Computed values

Li2PdPt (P-6m2) was studied in optB86b-vdW, where its V/N equals 13.7 Å³/atom.

Within r2SCAN, LiBiO2 (Pmn21) is found to have a formation enthalpy of -1.55 eV per atom.

Ti2Rh (I4/mmm) was studied in r2SCAN, where its Fermi velocity (RMS average) equals 4.79 10⁵ m/s.

LaLuBiO2 (Imma) was studied in r2SCAN+rVV10, where its theoretical density equals 8.74 g cm⁻³, its formation energy ΔEcp relative to the most competing phases equals 21 meV/atom, its cohesive energy (E_coh) equals 6.35 eV per atom and its DOS at EF equals 0.07 per eV per atom.

Sr6PdPt (Fm-3m) was studied in PBE, where its theoretical density equals 3.13 g cm⁻³, its formation energy ΔEcp relative to the most competing phases equals 165 meV/atom, its cohesive energy (E_coh) equals 2.65 eV per atom and its DOS at EF equals 0.56 per eV per atom.

Within r2SCAN, of the electrons alone, at long wavelengths, BaPtSe6 (R-3) is found to have a birefringence of 0.013 and an optical refractive index of 3.386.

Within r2SCAN, HfNiSb (Pnma) is found to have a magnetization M of 0.00 μB/atom.

In3Pb (R-3m) was studied in isotropic Eliashberg theory in PBEsol, where its isotropic Eliashberg Tc equals 4.3 K.

Pb2HgO2Br2 (C2/m) was studied in r2SCAN, of the electrons alone, at long wavelengths, where its optical refractive index equals 2.340 and its birefringence equals 0.139.

Within DD-r2SCANH with spin-orbit coupling, NaNbO3 (sodium niobium oxide) (R3c) is found to have a bandgap difference (lowest direct − fundamental, DD-r2SCANH) of 0.00 eV.

C15 CaIr2 was studied in r2SCAN+rVV10, where its theoretical density equals 13.34 g cm⁻³, its formation energy ΔEcp relative to the most competing phases equals 23 meV/atom, its cohesive energy (E_coh) equals 6.29 eV per atom and its DOS at EF equals 0.61 per eV per atom.

KGeBrF2 (P21/m) was studied in r2SCAN+rVV10, where its highest Γ-point phonon frequency without LO–TO splitting equals 556 cm^-1, its wavenumber of the most intense Raman band in the 120–400 cm⁻¹ region equals 142 cm^-1, its absolute Raman efficiency of the dominant line in the 120–400 cm⁻¹ window equals 1293.8 10⁻⁹ per cm and steradian, its total Raman scattering efficiency in the 120–400 cm⁻¹ range (excluding LO modes) equals 1449.4 10⁻⁹ per cm and steradian and its fraction of the full spectrum's integrated Raman intensity due to the strongest line from 120 to 400 cm⁻¹ equals 32 %.

Within HSE06, Re3BeAlSi4 (Cm) is found to have a calculated min. direct gap of 0.83 eV and a theoretical density of 10.35 g cm⁻³.

Within r2SCAN, averaged at 300 K, BiSCl (bismuth sulfide chloride) (Pnma) is found to have an average hole effective mass of 1.45 m_0.

Cs2PdBr4Cl2 (I4/mmm) was studied in r2SCAN+rVV10, where its theoretical density equals 4.47 g cm⁻³, its formation energy ΔEcp relative to the most competing phases equals 3 meV/atom and its cohesive energy (E_coh) equals 2.92 eV per atom.

TaCBr (Pmmn) was studied in r2SCAN+rVV10, where its magnetization M equals 0.00 μB/atom.

GaAl2N3 (P3m1) (temperature: 300) was studied in Boltzmann equation in PET-MAD (on a structure that the potential relaxed and DFT didn't), where its phonon mean free path at which the normalized cumulative κL reaches 0.5 (BTE with an MLFF, T = 300 K) equals 133.6 nm.

Within r2SCAN+rVV10, LiBiOS (P4/nmm) is found to have a formation enthalpy of -1.25 eV per atom.

Within r2SCAN, Lu4SnCN2 (P3m1) is found to have a V/N of 16.8 Å³/atom.

Within r2SCAN, Ni2InSb (P-6m2) is found to have a room-temperature resistivity of 7.5 μΩ·cm.

Within r2SCAN, ZnICl (Pna21) (temperature: 300) is found to have a phonon thermal conductivity κph in the direction where it is highest, from the Boltzmann equation with r2SCAN at 300 K of 0.87 W/mK, a minimum principal component of κph(300 K) from the BTE at the r²SCAN level of 0.59 W/mK, a lattice thermal conductivity anisotropy ratio κ_max/κ_min at 300 K (BTE, r2SCAN) of 1.47, a mean ratio of phonon line width to phonon frequency at 300 K (DFT-BTE, r2SCAN) of 3.8 %, a wave-like tunneling fraction of the lattice thermal conductivity at 300 K from the Boltzmann transport equation with r2SCAN of 11 % and a four-phonon scattering fraction for heat-carrying modes at 300 K from the Boltzmann transport equation with r2SCAN of 26 %.

Ba2Hg2Zn (Immm) was studied in r2SCAN+rVV10, where its magnetization M equals 0.00 μB/atom.

CsPtAg (P4/mmm) was studied in r2SCAN (remark: the magnetic order is undecided), where its magnetization M equals 0.10 μB/atom.

ordered CaHf0.5Ti0.5O3 (R3) was studied in mBJ, where its calculated mBJ band gap indirectness (E_dir − Eg) equals 0.01 eV.

Within r2SCAN, Na3Ga5S6 (C2/m) is found to have a V/N of 21.5 Å³/atom.

CaPbTi2O6 (R3) was studied in r2SCAN, where its magnetization M equals 0.00 μB/atom.

As measured, CuF2 (distorted rutile) has a formation enthalpy of -543 kJ/mol. CuF2 (P21/c) was studied in r2SCAN, where its formation enthalpy equals -1.81 eV per atom.

Ta4C3 (Pm-3m) was studied in r2SCAN, where its formation enthalpy equals -0.54 eV per atom.

In the lab, Ag2TiO3 (C2/c) shows a volume of 13.18 Å³/atom (diffraction). Within r2SCAN, Ag2TiO3 (silver metatitanate) (C2/m) is found to have a V/N of 13.2 Å³/atom.

Pd4PtHgSe (P4/mmm) was studied in r2SCAN, where its photon-energy span of the hyperbolic band equals 0.00 eV, its C* equals 3, its lightness index L* equals 81, its CIE a* equals 1, its b* color value (+ yellow, − blue) equals 3 and its minimum plasma energy over polarizations equals 3.24 eV.

Within DD-r2SCANH with spin-orbit coupling, La2BeO4 (Pnma) is found to have a calculated energy band gap of 5.36 eV.

Within r2SCAN+rVV10, Sn3O4 (tritin tetraoxide) (C2/m) is found to have a lowest optical phonon frequency at Γ of 82 cm^-1 and a highest phonon frequency at Γ with the non-analytical term correction of 713 cm^-1.